When palladium phosphide (PdP2) (C2/c, no. 15) is calculated with GW (G0W0@r2SCAN), the computed energy gap is 0.6 eV. When it is measured, the band gap is 0.65 eV. We ran AM05 on Ba9Te2Se (C2/m, no. 12) and found that its computed energy gap is 0.0 eV. We ran DFT-HSE06 on lithium ruthenium boride (LiRu2B2) (P4/mbm, no. 127) and found that its computed energy gap is 0.0 eV. We ran OFR2 on intermetallic BaSr2Mg (P4mm, no. 99) (lattice parameters set to BaSr2Zn values) and found that its computed energy gap is 0.0 eV. We ran TASK on silver copper indium selenide (AgCuIn2Se4) (I-42m, no. 121) and found that its computed energy gap is 0.4 eV. In experiments on AgCuIn2Se4 (alloy, I-42d), the band gap is 1.14 eV (film, optical absorption). When intermetallic Ni2CuZn (C2/m, no. 12) is calculated with AM05, the computed energy gap is 0.0 eV. We ran DFT-HSE06 on pyrochlore Lu2V2O7 (Fd-3m) (at 3 GPa) (remark: doubtful) and found that its computed energy gap is 2.1 eV. When HgZnCdSe3 (Cc) (+2% uniaxial strain along [010], other dimensions held) is calculated with TPSSh, the computed energy gap is 0.9 eV. We ran B1WC on rutile-type SiO2 ([100] axis strained uniaxially by -2%) and found that its computed energy gap is 7.5 eV. In experiments on unstrained SiO2 (P42/mnm), the optical gap is 8.75 eV (single crystal, 290 K, optical absorption threshold). When scandium indium nitride (Sc4InN5) (Immm, no. 71) is calculated with OFR2, the computed energy gap is 0.7 eV. When Cu2Ga2STe3 (C2, no. 5) is calculated with DD-r2SCANH, the computed energy gap is 1.3 eV. When magnesium zinc selenide (Mg3Zn2Se5) (I-4m2, no. 119) is calculated with DFT-r2SCAN, the computed energy gap is 2.5 eV.